Experimentally, GaSe (P63mc) has a band gap of 3.0 eV (film, 2 layers, 77 K, scanning tunnelling spectroscopy). According to HSE06@PBE, 4H-GaSe (+2.4% biaxial strain parallel to (0001), zero out-of-plane strain) has a theoretical smallest direct gap of 1.047 eV.
At the GW (G0W0 from PBE) level, ordered AlAs0.75P0.25 in P-43m shows a theoretical smallest direct gap of 1.912 eV.
Experimentally, ZnS (sphalerite, F-43m) has a band gap of 3.6 eV (at Γ). At the DFT-HSE06 level, rocksalt ZnS shows a theoretical smallest direct gap of 3.441 eV.
At the GW (G0W0 from PBE) level, HfSnO4 in Cmmm shows a theoretical smallest direct gap of 3.693 eV.
According to DFT-PBEsol, KAlTi2O6 in Amm2 has a theoretical smallest direct gap of 3.211 eV.
At the PBE0 level, LuScO2Br2 in P4mm shows a theoretical smallest direct gap of 5.934 eV.
When Zr0.5Ti0.5O2 (alloy, Pbcn) is measured, the band gap is 3.65 eV (diffuse reflectance at room temperature). According to DFT-PBE, ordered Zr0.5Ti0.5O2 in Pc has a theoretical smallest direct gap of 2.908 eV.
Experiment gives AlN (F-43m) a smallest direct gap of 5.93 eV (film, spectroscopic ellipsometry). According to DFT-PBEsol, cubic zincblende AlN (using the GaN cell parameters) has a theoretical smallest direct gap of 3.389 eV.
According to HSE06@PBE, an ultrathin sheet of ordered W0.5Mo0.5O3 has a theoretical smallest direct gap of 4.058 eV.
At the DFT-PBE level, ordered Ge0.1Si0.9 in I-4 (using the SnSi9 cell parameters) shows a theoretical smallest direct gap of 1.315 eV.
According to DFT-HSE06, ordered Hf0.25Zr0.25Ti0.5O2 in P422 (-4.5% [110] uniaxial strain, lateral dimensions fixed) has a theoretical smallest direct gap of 4.662 eV.
In experiments on unstrained InSe (rhombohedral, R3m), the smallest direct gap is 1.35 eV. According to PBE+D3(BJ), monoclinic InSe in C2/m (+2.25% equibiaxial strain in (010)) has a theoretical smallest direct gap of 0.995 eV.